Computed values

In₅AlGa₂PAs₇ (Pm), -4.5% biaxial strain in (100), no Poisson relaxation | PBEsol | energy relative to the unstrained cell 52.25 meV/atom | mean in-plane stress, positive in tension -7.904 GPa
C₁₆H₂₄B₂P₂ (P1̄), at 2 GPa | r2SCAN+D3(BJ) | mean electron mass 2.33 electron masses
SrLaPt₂P₂ (P3̄m1) | HSE06 | density of states within about 0.2 eV of the Fermi level 0.150 states/eV per atom
B6NP5 (Pmm2) | PBEsol | energy of formation -0.39 eV per atom
AgH₄WNS₄ (I4̄) | r2SCAN+D3(BJ) | mean electron mass 1.95 electron masses
CaMn₂P₂ (I4/mmm), (001) plane strained biaxially by -1% | LDA | net moment 0.39 μB per atom
Pb₃CdSe₄ (Amm2), at 1 GPa | r2SCAN+rVV10 | onset of strong absorption (10 per μm) 1.720 eV | reflectance at 589 nm 47.62 % | refractive index at 589 nm 4.906 | refractive index at 193 nm 1.045 | extinction coefficient at 193 nm 1.815
CuSbSeTe (R3̄m) | PET-OMat-S+D3(BJ) (machine-learned potential) | elastic constant C44 9.66 GPa | Poisson's ratio (Hill average) 0.344
Ge4SSe2Te (P4mm) | PET-MAD-S 1.6 (machine-learned potential) | lowest optical phonon at the zone centre (negative if imaginary) -127.8 cm⁻¹
C₁₆H₁₁IO (P1) | HSE06+D3 | volume 11.2 Å³ per atom
Ti₃MoAl₂ (P4/mmm) | r²SCAN | density 5.051 g/cm³ | mean distance to the nearest neighbour 2.739 Å | lattice constant a 3.225 Å | lattice constant c 9.274 Å | mean distance from the Mo site to its 14 nearest neighbours 2.893 Å
CeGa (Pm3̄m) | r²SCAN | net moment 0.46 μB per atom
beryllium diphosphide (P2₁/c), at 5 GPa | r²SCAN | calculated smallest direct gap 1.234 eV
SrV₂O₅ (Pmmn) | r²SCAN | volume 13.3 Å³ per atom
Ni₅CuSb₂ (R3m), ordered, space group R3m, 75% unlike pairs | MACE-MPA-0 (machine-learned potential) | energy of formation -0.05 eV per atom
C₈H₆CrS₄ (P1̄) | rVV10 | lowest optical phonon at the zone centre (negative if imaginary) 35.86 cm⁻¹
ZrFe6P4 (P-6m2) | HSE06 | calculated band gap 0.00 eV
Ni₂B₃ (P6₃/mmc) | LDA | energy of formation -0.02 eV per atom
K₂Au₂ZrTe₄ (C2) | HLE16 (remark: doubtful) | hole mass (harmonic mean over directions) 0.739 m_e
BaCa₂Ag₂Ga₂ (R3̄m) | PET-OMat-S (machine-learned potential) | lowest optical phonon at the zone centre (negative if imaginary) 48.25 cm⁻¹
PtPd₂In (P4/mmm) | PBEsol | bulk modulus 191 GPa
Zr₂Co₃NiSi₄ (P4̄m2) | PET-OMat-S (machine-learned potential) | energy of formation -0.80 eV per atom
trilithium tantalate (I4̄3m) | HSE06 | volume 9.3 Å³ per atom [measured: Li3TaO4 (C2/c): volume = 9.43 Å³/atom (293 K, diffraction)]
vanadium(II) sulfide (P6₃mc), magnetic configuration: parallel | WC | density of states within about 0.4 eV of the Fermi level 0.840 states/eV per atom | spin polarisation near the Fermi level -4.04 % | largest spin moment on one atom 1.823 μB